Calculated properties

Calculations on YSc2InN4 (space group I4/mmm) (+2% uniaxial strain along [110]) with GW (G₀W₀@PBEsol) yield a calculated lowest direct bandgap of 1.619 eV.
With DD-r2SCANH, we obtain for orthorhombic strontium peroxide (space group Immm, orthorhombic) a calculated lowest direct bandgap of 6.123 eV.
With DSH, we obtain for orthorhombic Al2InPAs2 (space group Imm2, orthorhombic) (at 2 GPa) a calculated lowest direct bandgap of 2.618 eV.
With PBEsol, we obtain for cubic VScBa2O6 (space group Fm-3m, cubic) a calculated lowest direct bandgap of 1.420 eV.
With evGW@r2SCAN, we obtain for orthorhombic Sr5BaSi2O10 (space group Fmm2, orthorhombic) (-2.4% biaxial strain in the (001) plane) a calculated lowest direct bandgap of 6.165 eV.
With optPBE-vdW, we obtain for Y3LuO6 (space group P3m1) a calculated lowest direct bandgap of 4.338 eV.
Calculations on rhombohedral AuBa2O2Cl (space group R-3m, rhombohedral) (+2% biaxial strain in the (11-20) plane) with LDA yield a calculated lowest direct bandgap of 2.264 eV.
With LDA, we obtain for tetragonal Ga3Os (space group P42/mnm, tetragonal) (at 3 GPa) a calculated lowest direct bandgap of 0.822 eV.
Calculations on orthorhombic Cu2AgPS4 (space group Pmn21, orthorhombic) (+0.8% uniaxial strain along [010]) with PBEsol yield a calculated lowest direct bandgap of 1.215 eV.
Calculations on Rb4SSe (space group R-3m) with RS-DDH yield a calculated lowest direct bandgap of 3.892 eV.
Calculations on orthorhombic Sn3Rh3Zr3Li2Na (space group Imm2, orthorhombic) (at 12 GPa) with PBEsol yield a calculated lowest direct bandgap of 1.574 eV.
Calculations on trigonal ZnHg2CdTe4 (space group P3m1, trigonal) with evGW0@r2SCAN yield a calculated lowest direct bandgap of 0.612 eV.
With PBE0, we obtain for tetragonal AgSrSCl (space group P4/nmm, tetragonal) (-2.4% uniaxial strain along [001]) a calculated lowest direct bandgap of 2.846 eV.
Calculations on Pb4SnS5 (space group R-3m) with r2SCAN yield a calculated lowest direct bandgap of 0.419 eV.
With HSE06, we obtain for orthorhombic PbAg2SiS2Se2 (space group Fmm2, orthorhombic) a calculated lowest direct bandgap of 1.879 eV.
Calculations on tetragonal AlGa2BSb4 (space group P-42m, tetragonal) with HSEsol yield a calculated lowest direct bandgap of 0.832 eV.
With evGW@r2SCAN, we obtain for rhombohedral Al2In2P3Sb (space group R3m, rhombohedral) (-1% biaxial strain in the (11-20) plane) a calculated lowest direct bandgap of 1.491 eV.
With MN15, we obtain for monoclinic ordered FeAl1.5Ga0.5 (space group C2, monoclinic) (+1% biaxial strain in the (001) plane, other dimensions held) a calculated lowest direct bandgap of 2.647 eV.
With HSE06, we obtain for AlNbO4 (space group F-43m) a calculated lowest direct bandgap of 6.622 eV, a shear modulus (VRH average) of 22.95 GPa, a Young's modulus (Voigt–Reuss–Hill average) of 64.07 GPa, a C11 of 122.0 GPa, a C12 of 93.06 GPa and a C44 of 31.25 GPa.
With HSE06+D3(BJ), we obtain for NaSbOCl4 (space group C2/m) a calculated lowest direct bandgap of 3.132 eV, a shear modulus (VRH average) of 16.35 GPa, a Young's modulus (Voigt–Reuss–Hill average) of 41.56 GPa and a VRH Poisson's ratio of 0.271.
With HSE06, we obtain for hexagonal AgYO2 (space group P63/mmc, hexagonal) a calculated lowest direct bandgap of 4.354 eV.
With r2SCAN+rVV10, we obtain for GaS (space group R-3m) (+3.38% shear strain between [1-100] and [0001]) a calculated lowest direct bandgap of 2.052 eV. As measured, GaS (3-layer polytype, R-3m) has a band gap of 2.55 eV (film, room-temperature photoluminescence).
Calculations on cubic PbTiCa2O6 (space group Fm-3m, cubic) with HSE06 yield a calculated lowest direct bandgap of 3.804 eV and a mh* (harmonic average over directions) of 1.133 m_0.
Calculations on Ge3Si (space group P-4m2) (+3% uniaxial strain along [001]) with AM05 (remark: doubtful: the gap is so narrow that the bands may be crossed or inverted) yield a calculated lowest direct bandgap of 0.477 eV.
With PBEsol, we obtain for wurtzite zinc oxide (space group P63mc, hexagonal) (+2% uniaxial strain along [11-20], other dimensions held) a calculated lowest direct bandgap of 0.665 eV. In the lab, unstrained ZnO (P63mc) shows a band gap of 3.2 eV (bulk).
With HSE06, we obtain for orthorhombic B5N3PAs (space group Imm2, orthorhombic) (at 6 GPa) a calculated lowest direct bandgap of 1.236 eV.
Calculations on tetragonal CuLiAuPSe4 (space group I-4, tetragonal) (+0.5% uniaxial strain along [001]) with HSE06 yield a calculated lowest direct bandgap of 1.486 eV, an elastic strain energy of 0.054 meV atom⁻¹ and a σ_uniaxial (tensile > 0) of 0.158 GPa.
Calculations on rhombohedral Rb2CsAsF6 (space group R3, rhombohedral) with r2SCAN yield a calculated lowest direct bandgap of 5.392 eV.
Calculations on rhombohedral Cd4HgSTe4 (space group R3m, rhombohedral) (+0.8% biaxial strain in the (0001) plane) with HSE06 yield a calculated lowest direct bandgap of 0.737 eV, an elastic strain energy of 1.003 meV atom⁻¹ and an average of the two in-plane principal stresses (tension taken as positive) of 0.599 GPa.
With r2SCAN, we obtain for Pb2Zn3Se3Te2 (space group R3m) (on the lattice of Cd2Zn3Se3Te2) a calculated lowest direct bandgap of 1.082 eV.
With r2SCAN+D3(BJ)-ATM, we obtain for orthorhombic Cs4Au2PBi (space group Amm2, orthorhombic) a calculated lowest direct bandgap of 1.340 eV.
With r2SCAN, we obtain for orthorhombic ordered Ge0.125Si0.875 (space group Pmm2, orthorhombic) (+3% uniaxial strain along [001], other dimensions held) a calculated lowest direct bandgap of 1.014 eV.